Hf2SnSiO8 (I-4m2), Hf-site Zr (4-fold site), 1 out of 4 by r2SCAN => theoretical largest gap near E_F 4.186 eV, theoretical energy gap between occupied and unoccupied states 4.186 eV
ZrO2 (P42/nmc) by B3LYP => theoretical largest gap near E_F 5.989 eV, theoretical energy gap between occupied and unoccupied states 5.989 eV [experimental value: band gap = 5.8 eV (tetragonal)]
SiGe (Pmma), neutral Si-on-Ge antisite, under -1.2% of biaxial strain in the (100) plane ({110} on the underlying cubic axes), 32-atom cell by PBEsol => theoretical largest gap near E_F 0.269 eV, theoretical energy gap between occupied and unoccupied states 0.269 eV [experimental value: Si0.5Ge0.5 (alloy, amorphous): optical gap = 1.43 eV (film, hydrogenated a-Si,Ge:H, about 50 at.% Ge, magnetron sputtered, Tauc plot)]
Zn2STe (R3m) by PBE0@PBE => theoretical largest gap near E_F 1.802 eV, theoretical energy gap between occupied and unoccupied states 1.802 eV [experimental value: ZnS0.5Te0.5 (alloy): band gap = 2.36 eV]
GaAl3O6 (R3) by LAK => theoretical largest gap near E_F 6.091 eV, theoretical energy gap between occupied and unoccupied states 6.091 eV [experimental value: GaAl3O6 (alloy, R-3c): band gap = 7.88 eV (film, XPS energy-loss onset)]
SnSiO4 (Cmmm) by PBE+D3 => theoretical largest gap near E_F 1.652 eV, theoretical energy gap between occupied and unoccupied states 1.652 eV
Cs4LiFeBr8 (P4/mmm), neutral missing Cs atom, periodic cell with 28 atoms by WC (remark: doubtful: the moment doesn't fit the electron count, so bands are partly filled on this k-mesh) => theoretical largest gap near E_F 0.359 eV, theoretical energy gap between occupied and unoccupied states 0.000 eV
GaAlN2 (P3m1) by HSEsol => theoretical largest gap near E_F 4.089 eV, theoretical energy gap between occupied and unoccupied states 4.089 eV
2H-WSSe, W-site Re, 1 out of 8 by r2SCAN0 => theoretical largest gap near E_F 0.766 eV, theoretical energy gap between occupied and unoccupied states 0.000 eV [experimental value: WSSe (P3m1): optical gap = 1.89 eV (film, 1 layer, 4 K, reflectance contrast and photoluminescence)]
InScZnO4 (R3m), neutral antisite Sc on the Zn sublattice, periodic cell with 28 atoms by r2SCAN => theoretical largest gap near E_F 2.575 eV, theoretical energy gap between occupied and unoccupied states 0.000 eV
InGaS2 (P-6m2), neutral Ga vacancy, 32-atom cell by PBE+D3(BJ) => theoretical largest gap near E_F 0.523 eV, theoretical energy gap between occupied and unoccupied states 0.000 eV
InVC2 (R3m) by revPBE => theoretical largest gap near E_F 0.645 eV, theoretical energy gap between occupied and unoccupied states 0.645 eV
Na3BiSe4 (I-43m) by LDA => theoretical largest gap near E_F 1.413 eV, theoretical energy gap between occupied and unoccupied states 0.000 eV
HZO (HfZrO4) (P21/m), neutral antisite Zr on the Hf sublattice, periodic cell with 24 atoms by HSE06@PBE => theoretical largest gap near E_F 6.216 eV, theoretical energy gap between occupied and unoccupied states 6.216 eV
Ba2Zr7O16 (R-3) by LDA => theoretical largest gap near E_F 3.735 eV, theoretical energy gap between occupied and unoccupied states 3.735 eV
Sb2SeTe2, sheet by HSE06 => theoretical largest gap near E_F 1.293 eV, theoretical energy gap between occupied and unoccupied states 1.293 eV
Cs5AgSe3 (P31m) by PBE => theoretical largest gap near E_F 0.903 eV, theoretical energy gap between occupied and unoccupied states 0.903 eV
Y2TaNbO8 (C2) by r2SCAN => theoretical largest gap near E_F 4.132 eV, theoretical energy gap between occupied and unoccupied states 4.132 eV
K4SeTe (R-3m), I substituting for Se, 25% I by PBEsol => theoretical largest gap near E_F 1.796 eV, theoretical energy gap between occupied and unoccupied states 0.000 eV
alpha-germanium nitride, N-site O (site 4 of 4), 1 out of 16 by LDA => theoretical largest gap near E_F 1.510 eV, theoretical energy gap between occupied and unoccupied states 0.000 eV
GeSb2Se4 (R3m) by optB88-vdW => theoretical largest gap near E_F 0.404 eV, theoretical energy gap between occupied and unoccupied states 0.404 eV
Sc2InN3 (P-3m1), neutral missing In atom, periodic cell with 24 atoms by LDA => theoretical largest gap near E_F 1.208 eV, theoretical energy gap between occupied and unoccupied states 0.000 eV
indium monosulfide (InS), sheet by HSE06 => theoretical largest gap near E_F 2.684 eV, theoretical energy gap between occupied and unoccupied states 2.684 eV
Zn2SiGeAs4 (I-4) by r2SCAN+rVV10 => theoretical largest gap near E_F 0.971 eV, theoretical energy gap between occupied and unoccupied states 0.971 eV
Sc2InGaO6 (R3) by LDA => theoretical largest gap near E_F 3.205 eV, theoretical energy gap between occupied and unoccupied states 3.205 eV
MgZnSiO4 (Imma), neutral missing O atom (next to 1 Mg, 2 Si and 1 Zn), periodic cell with 28 atoms by HSE06+D3(BJ) => theoretical largest gap near E_F 3.076 eV, theoretical energy gap between occupied and unoccupied states 3.076 eV
β-silicon nitride (P63/m) by PBE0 => theoretical largest gap near E_F 6.632 eV, theoretical energy gap between occupied and unoccupied states 6.632 eV [experimental value: Si3N4 (amorphous): band gap = 5.0 eV (stoichiometric)]
sodium carbonate (Na2CO3) (P-1), neutral missing O atom (site 1 of 2), periodic cell with 36 atoms by HSE06@PBE => theoretical largest gap near E_F 4.188 eV, theoretical energy gap between occupied and unoccupied states 4.188 eV
W2Mo2S5Se3, I substituting for Se (site 2 of 3) in a sheet, 11.1% I by r2SCAN => theoretical largest gap near E_F 0.932 eV, theoretical energy gap between occupied and unoccupied states 0.529 eV
Mg2CdZnS4 (R3m) by r2SCAN => theoretical largest gap near E_F 2.484 eV, theoretical energy gap between occupied and unoccupied states 2.484 eV
hexagonal lanthanum oxide, La-site Y, 1 out of 12 by HSE06@PBE => theoretical largest gap near E_F 5.633 eV, theoretical energy gap between occupied and unoccupied states 5.633 eV [experimental value: undoped La2O3 (hexagonal, P-3m1): band gap = 5.8 eV]
triclinic KIO3 (P1), Si substituting for I (site 4 of 4), 12.5% Si by PBE0 => theoretical largest gap near E_F 3.732 eV, theoretical energy gap between occupied and unoccupied states 1.180 eV, net μ_spin per cell 1 μB, maximum local spin moment 0.167 μB [experimental value: undoped KIO3 (P1): optical gap = 4.02 eV (single crystal, 298 K, optical absorption edge)]